First-principles data

When Mo3S8Ta (P-6m2, No. 187) ((0001) in-plane biaxial strain of +3%) is calculated with GFN1-xTB (tight binding) (remark: doubtful: it relaxed to a cell whose proportions differ from the given one's by over 8%), the D(E) averaged from about 0.4 eV below to about 0.4 eV above E_F is 0.238 states/eV per atom, the strain energy is 18.12 meV per atom and the average in-plane stress (tensile positive) is 5.186 GPa. When O8TiV3 (P2/m, No. 10) ((001) in-plane biaxial strain of +1%) is calculated with AM05, the D(E) averaged from about 0.4 eV below to about 0.4 eV above E_F is 0.514 states/eV per atom, the spin polarization near E_F is 80.33 % and the maximum local spin moment is 0.924 μB. When C4Ge4PbSi7 (P3m1, No. 156) (keeping the SnSi7C4Ge4 lattice) is calculated with PBEsol, the D(E) averaged from about 0.4 eV below to about 0.4 eV above E_F is 0.275 states/eV per atom. We ran rev-vdW-DF2 on Ta5VN6 (P-6) (+1% uniaxial strain along [1-100]) and found that its D(E) averaged from about 0.4 eV below to about 0.4 eV above E_F is 0.176 states/eV per atom. When BInN2 (R32, No. 155) (at a pressure of 12 GPa) is calculated with rev-vdW-DF2, the D(E) averaged from about 0.4 eV below to about 0.4 eV above E_F is 0.115 states/eV per atom. We ran PBEsol on AgGaNi8Zr2 (R3m, No. 160) ((0001) in-plane biaxial strain of -2%) and found that its D(E) averaged from about 0.4 eV below to about 0.4 eV above E_F is 0.762 states/eV per atom. When EuSrO2 (P2/m) is calculated with r2SCAN, the D(E) averaged from about 0.4 eV below to about 0.4 eV above E_F is 0.434 states/eV per atom, the spin polarization near E_F is 81.05 % and the maximum local spin moment is 6.662 μB. We ran PBE+D3(BJ) on MoReS8W2 (Cm, No. 8) (+2% biaxial (100) strain at constant perpendicular cell length) and found that its D(E) averaged from about 0.4 eV below to about 0.4 eV above E_F is 0.246 states/eV per atom, its strain energy is 9.760 meV per atom and its average in-plane stress (tensile positive) is 4.461 GPa. We ran r2SCAN on Ti2VMoSi8 (C222) (+6.75% shear strain between [100] and [001]) and found that its D(E) averaged from about 0.4 eV below to about 0.4 eV above E_F is 0.343 states/eV per atom. We ran r2SCAN on EuSn3 (P4/mmm) and found that its D(E) averaged from about 0.4 eV below to about 0.4 eV above E_F is 0.674 states/eV per atom and its maximum local spin moment is 6.485 μB. We ran PBEsol on Ag12AuIn3 (Pmmm, No. 47) (+1.6% strain along the [010] axis, no transverse cell relaxation) and found that its D(E) averaged from about 0.4 eV below to about 0.4 eV above E_F is 0.289 states/eV per atom, its strain energy is 1.983 meV per atom and its uniaxial stress (+ tensile, − compressive) is 2.254 GPa. We ran PBEsol on Mo2N7W5 (P-6m2, No. 187) (+2% uniaxial deformation along [0001]) and found that its D(E) averaged from about 0.4 eV below to about 0.4 eV above E_F is 0.528 states/eV per atom, its strain energy is 6.817 meV per atom and its uniaxial stress (+ tensile, − compressive) is 10.88 GPa. When NiSi8Ti7 (Pm, No. 6) is calculated with PBEsol, the D(E) averaged from about 0.4 eV below to about 0.4 eV above E_F is 0.576 states/eV per atom. We ran vdW-DF on ordered Ta0.25Nb0.75Co2 (P3m1, No. 156) ((11-20)-layered antiferromagnetic order) and found that its D(E) averaged from about 0.4 eV below to about 0.4 eV above E_F is 1.486 states/eV per atom and its maximum local spin moment is 0.008 μB. We ran PBEsol on CGe7Pb2Si6 (P3m1, No. 156) and found that its D(E) averaged from about 0.4 eV below to about 0.4 eV above E_F is 0.212 states/eV per atom. When HfNb2W2Zr (Pmma, No. 51) is calculated with LDA (remark: doubtful), the D(E) averaged from about 0.4 eV below to about 0.4 eV above E_F is 0.865 states/eV per atom. When Al2Pt8Te (P4/mmm, No. 123) is calculated with LDA, the D(E) averaged from about 0.4 eV below to about 0.4 eV above E_F is 0.432 states/eV per atom. When Mo3ReS8 (P-6m2, No. 187) (at a pressure of 1.5 GPa) is calculated with PBE+D3(BJ), the D(E) averaged from about 0.4 eV below to about 0.4 eV above E_F is 0.252 states/eV per atom. We ran r2SCAN on Co5NiGe3Si3 (Imm2) and found that its D(E) averaged from about 0.4 eV below to about 0.4 eV above E_F is 0.429 states/eV per atom, its spin polarization near E_F is -33.79 % and its maximum local spin moment is 0.983 μB. When Hf2SSe2Te (P3m1, No. 156) (ordered, space group P3m1, 20% unlike pairs) is calculated with PBEsol, the D(E) averaged from about 0.4 eV below to about 0.4 eV above E_F is 0.199 states/eV per atom. We ran BLYP on HfN6Ti3Zr2 (C2/m, No. 12) ((001) in-plane biaxial strain of -1.5%) and found that its D(E) averaged from about 0.4 eV below to about 0.4 eV above E_F is 0.429 states/eV per atom. When GePdPtSi (Pm, No. 6) (-3.6% strain along the [001] axis, no transverse cell relaxation) is calculated with r2SCAN+rVV10, the D(E) averaged from about 0.4 eV below to about 0.4 eV above E_F is 0.246 states/eV per atom. In experiments on FeO6Pb2Ta (alloy, R3m), the ordered moment is 3.08 μB (for Fe, 10 K, neutron powder diffraction). When FeO6Pb2Ta (Pmna, No. 53) is calculated with LDA (remark: not the ground state), the D(E) averaged from about 0.4 eV below to about 0.4 eV above E_F is 0.263 states/eV per atom, the spin polarization near E_F is -42.16 % and the maximum local spin moment is 3.204 μB. We ran r2SCAN on HfSi8TaTi2 (Pm, No. 6) (at a pressure of 6 GPa) and found that its D(E) averaged from about 0.4 eV below to about 0.4 eV above E_F is 0.321 states/eV per atom.